| Compound | Space group | System | Method | Result | experiment |
|---|---|---|---|---|---|
| C14H14N4O4 | P-1 | - | HSEsol | theoretical minimum direct energy gap 3.151 eV | - |
| GeSiO3 | Pm-3m | fixed GeTiO3 cell | mBJ | theoretical minimum direct energy gap 3.178 eV | - |
| C3H3BrN2O3 | P21/m | -0.5% biaxial strain in the (100) plane | HSE06+D3 | theoretical minimum direct energy gap 4.300 eV; strain energy Es 0.099 meV atom⁻¹; direction-averaged in-plane stress σip (positive for tension) -0.125 GPa | - |
| In2Si2O7 | C2/m | +1.6% uniaxial strain along [001], other dimensions held | GGA-PBEsol | theoretical minimum direct energy gap 2.744 eV | - |
| beta-cristobalite SiO2 | I-42d | - | HSE06 hybrid DFT | theoretical minimum direct energy gap 7.595 eV; shear modulus (VRH average) 32.47 GPa; Young's modulus (Voigt–Reuss–Hill average) 68.82 GPa; elastic stiffness constant C11 94.46 GPa; elastic stiffness constant C12 -44.70 GPa; elastic stiffness constant C13 15.67 GPa | SiO2 (P42/mnm): optical gap 8.75 eV (single crystal, 290 K, optical absorption threshold); SiO2 (amorphous, fused quartz): shear modulus 31 GPa (293 K); SiO2 (amorphous, fused silica): Young's modulus 72 GPa (fibre) |
| tin cadmium sulfide (Sn3Cd2S5) | R3m | - | HSE06 hybrid DFT | theoretical minimum direct energy gap 1.230 eV | - |
| Pb2I3Br | P-3m1 | - | GGA-PBEsol | theoretical minimum direct energy gap 1.810 eV | - |
| CF2OS | P21/c | -1.5% biaxial strain in the (010) plane | r²SCANh | theoretical minimum direct energy gap 4.661 eV | - |
| barium scandium copper selenide (BaScCuSe3) | Cmcm | - | Hartree-Fock | theoretical minimum direct energy gap 7.965 eV | - |
| potassium silver carbide (KAgC2) | P42/mmc | - | HSE06 hybrid DFT | theoretical minimum direct energy gap 3.581 eV | - |
| cadmium zinc sulfide (Cd3ZnS4) | R-3m | external pressure of 4 GPa | B1WC | theoretical minimum direct energy gap 1.057 eV; median optical excitation energy 5.704 eV | - |
| Al7N2P2As3 | Cm | fixed Ga7N2P2As3 cell | RS-DDH | theoretical minimum direct energy gap 1.677 eV | - |
| Si3C4 | C2/m | - | rMS-RPBEl | theoretical minimum direct energy gap 1.682 eV | - |
| delafossite YCuO2 | R-3m | +2.4% biaxial strain in the (10-10) plane | HSE06 hybrid DFT | theoretical minimum direct energy gap 4.112 eV; strain energy Es 13.32 meV atom⁻¹; direction-averaged in-plane stress σip (positive for tension) 5.909 GPa | - |
| LiBGeO4 | I-4 | - | GW (G₀W₀@PBE) | theoretical minimum direct energy gap 7.791 eV | - |
| indium zirconium bromide (In2ZrBr6) | R-3 | - | DSH | theoretical minimum direct energy gap 3.585 eV | - |